r2SCAN gives a neutral Li-on-Y antisite in Li2LaYTe4 (space group P2/m) (32-atom cell) a mean radial displacement of the defect's first coordination shell (positive outward) of 0.044 Å and a maximum displacement of a host atom from its unrelaxed position of 0.087 Å. r2SCAN+D3(BJ) predicts that Ca3Mg4Sc(110) (space group P4/mmm) (5.3 Å thick) (remark: doubtful) has a DOS within ~0.2 eV of EF of 0.980 states/eV per atom. optPBE-vdW predicts that Be3ZnTe4 (space group P-43m) has a Hill-averaged shear modulus GH of 32.62 GPa, a polycrystalline Young's modulus (Hill) of 80.92 GPa, an elastic stiffness constant C11 of 83.36 GPa, an elastic stiffness constant C12 of 36.25 GPa, an elastic stiffness constant C44 of 40.57 GPa and a Hill-averaged Poisson ratio of 0.240. WC gives PbSnSSe(10-10) (space group R-3m) (6.0 Å thick) (remark: doubtful: it includes the strain energy of another functional's geometry) a specific surface energy of 0.48 J/m^2. optPBE-vdW predicts that Sr2Ca2Zn3 (space group R-3m) has an enthalpy of formation of -0.22 eV/atom. r2SCAN gives Sc4AsSe4 (space group I4/m) a volume per atom of 22.5 Å³ per atom. HSE06 predicts that Nb4CrSi3(101) (space group I4/mcm) (4.4 Å thick) (remark: doubtful: it includes the strain energy of another functional's geometry) has a specific surface energy of 2.43 J/m^2. r2SCAN predicts that neutral S_Sn in VSnS4 (space group P2/c) (24-atom supercell) has a DOS within ~0.4 eV of EF of 0.273 states/eV per atom, an electron spin polarization in an energy window around EF of 72.31 %, a total magnetization of the cell of 3.982 μB and a maximum atom-resolved spin moment of 1.389 μB. r2SCAN predicts that the (11-20) surface of PbSnO3 (space group R-3) (10.9 Å film) has an average nearest-neighbor distance of 2.094 Å, a geometric slab thickness excluding atomic radii of 10.07 Å and a smallest interatomic separation of 2.006 Å. PBEsol gives B substituting for C (next to 3 Mo and 3 Ti) in TiMo3C2N2 (space group P3m1) (1 in 8) a DOS within ~0.4 eV of EF of 0.450 states/eV per atom, an electron spin polarization in an energy window around EF of -1.51 %, a total magnetization of the cell of 1.486 μB and a maximum atom-resolved spin moment of 0.223 μB. r2SCAN gives In4GeS3(100) (space group I4/mmm) (11.2 Å thick) a DOS within ~0.2 eV of EF of 0.216 states/eV per atom. optPBE-vdW predicts that neutral S_W (site 2 of 3) in W3MoS2Te6 (space group Pmm2) (supercell size: 48 atoms, reference: pure elements) (remark: doubtful: it includes the strain energy of another functional's geometry) has a formation energy E_f of 3.65 eV. PET-OMat-S (machine-learned potential) gives MnRhCoGe (space group F-43m) a bulk modulus of 180 GPa. rVV10 gives Heusler ScPd2In(110) (space group Fm-3m) (4.6 Å thick) a WF of 4.11 eV. MS1 predicts that Zr2TiGe2 (space group P4/mbm) (remark: doubtful: it includes the strain energy of another functional's geometry) has an enthalpy of formation of -0.85 eV/atom. N12-SX predicts that CsAlH2(100) (space group Cmcm) (11.9 Å thick) has a theoretical lowest direct bandgap of 0.802 eV. r2SCAN gives Al substituting for Zn (site 1 of 8) in Zn2STe (space group P3m1) (1 in 24) a cell parameter a of 4.083 Å, a c lattice constant of 26.77 Å, an average distance from the dopant site to its 4 nearest neighbors of 2.609 Å and an atomic volume change ΔΩ/Ω0 of 0.820 %. r2SCAN gives CaSc2Pt3 (space group P4/mmm) a cell parameter a of 3.291 Å and a c lattice constant of 10.40 Å. r2SCAN+rVV10 gives Sn_Ga in MoMnFeGa (space group F-43m) (substituted fraction x = 1/8) a ΔE_sub of 1.25 eV. MGGAC gives In4AlP5(100) (space group I-4m2) (6.1 Å thick) an ionisation energy of 5.77 eV. HSE06 predicts that neutral v_Ti (10-fold site) in Ti2RhNiSb2 (space group R3m) (24-atom supercell) has a DOS within ~0.4 eV of EF of 0.019 states/eV per atom. PBEsol gives Pb_Ru in Ba3ZrRu2O9 (space group P6_3/mmc) (substituted fraction x = 1/4) a DOS within ~0.4 eV of EF of 0.439 states/eV per atom. Experimentally, Cu3Nb2O8 (P-1) has an ordered moment of 0.69 μB (triclinic, polar helicoidal magnetic phase, powder, for Cu, 1.6 K). HSE06 predicts that Cu3Nb2O8 (space group P-1) (remark: not the ground state) has a theoretical energy gap between occupied and unoccupied states of 2.864 eV and a maximum atom-resolved spin moment of 0.740 μB. PBEsol gives the (0001) surface of VCo3 (space group R-3m) (13.9 Å film) (remark: doubtful) a specific surface energy of 3.01 J/m^2.